{"compound": "orthorhombic YCoO₃", "method": "r2SCAN", "formation energy [eV per atom]": -2.6}
{"compound": "Zr₂AlGe₂", "space_group": "#127", "method": "r2SCAN", "atomic volume [A^3/atom]": 18}
{"compound": "Li₂Ti₂WOF₁₄", "space_group": "#9", "method": "HSE06", "computed E_g^dir [eV]": 4.86}
{"compound": "TlScS₂", "space_group": "#194", "method": "HSE06 with spin-orbit coupling", "computed E_g [eV]": 1.2, "lab value": "band gap 1.51 eV (optical)"}
{"compound": "BaSmMn₂O₅", "space_group": "#123", "method": "r2SCAN", "crystallographic density D_x [g cm⁻³]": 6.70, "energy relative to the most stable decomposition products [meV/atom]": -63, "density of states at the Fermi energy [per eV per atom]": 0.09}
{"compound": "LiNi₂FeO₄", "space_group": "#123", "system": "element: Fe", "method": "PBEsol+U+V (U and V by linear response)", "largest atomic magnetic moment from PBEsol+U+V [μB]": 3.91}
{"compound": "rhombohedral BiI₃", "space_group": "#148", "method": "r²SCAN+D4", "crystallographic density D_x [g cm⁻³]": 5.54, "energy relative to the most stable decomposition products [meV/atom]": -141, "lab value": "density 5.78 g/cm³ (hexagonal, 298 K)"}
{"compound": "PtZnGa", "space_group": "#129", "method": "r2SCAN", "atomic volume [A^3/atom]": 17}
{"compound": "CaSiB₃", "space_group": "#141", "method": "r2SCAN", "G-modulus [GPa]": 79, "elastic modulus [GPa]": 196}
{"compound": "AgTe₃", "space_group": "#229", "method": "HSEsol", "formation energy [eV per atom]": 0.0}
{"compound": "Pb2HfF8", "space_group": "Pnma", "method": "r2SCAN", "atomic volume [A^3/atom]": 14}
{"compound": "FeNiB", "space_group": "#46", "method": "r2SCAN", "largest site-resolved magnetic moment [μB]": 2.47, "saturation magnetisation μ_0M_s [T]": 1.21, "magnitude of the spin polarisation P at the Fermi energy [%]": 56, "min(E_non-FM) − E_FM [meV per magnetic atom]": 67}
{"compound": "NbBr₄F", "space_group": "#87", "method": "r²SCAN+rVV10", "formation energy [eV per atom]": -1.4}
{"compound": "Pt₃B", "space_group": "#193", "method": "r2SCAN", "bulk modulus B_0 [GPa]": 234}
{"compound": "RbSbAsF₇", "space_group": "#4", "method": "HSE06", "computed E_g^dir [eV]": 6.05}
{"compound": "Li3TiV2O6", "space_group": "C2/m", "method": "r²SCAN+U", "net spin moment [μ_B/atom]": 0.0}